Simulation summary

crystal & space group & system & functional & result & lab value \\
\hline
HgMgO$_{2}$ & R$\bar{3}$m, rhombohedral & Ca replacing Mg (CaMg), 1-in-13 replacement & DFT-LDA & calculated widest DOS gap near the Fermi level E$_{F}$ 1.890 eV; calculated energy gap between occupied and unoccupied states 1.890 eV & - \\
stishovite (SiO2) & P42/mnm & Cr substituting for Si, 1 in 16 & HSE06 hybrid DFT & calculated widest DOS gap near the Fermi level E$_{F}$ 2.114 eV; calculated energy gap between occupied and unoccupied states 2.114 eV; total spin magnetic moment of the cell 2 μB; largest local magnetic moment (spin contribution) 1.766 μB & undoped SiO2 (P42/mnm): optical gap = 8.75 eV (single crystal, 290 K, optical absorption threshold) \\
Al$_{2}$Ga$_{5}$N$_{7}$ & Imm2, orthorhombic & As replacing N (AsN) (site 4 of 4), 7.14% As doping & GW (G0W0@r2SCAN) & calculated widest DOS gap near the Fermi level E$_{F}$ 2.090 eV; calculated energy gap between occupied and unoccupied states 2.090 eV & - \\
Pb$_{2}$ZnCdCs$_{4}$ & C2/m, monoclinic & - & HISS & calculated widest DOS gap near the Fermi level E$_{F}$ 0.802 eV; calculated energy gap between occupied and unoccupied states 0.802 eV & - \\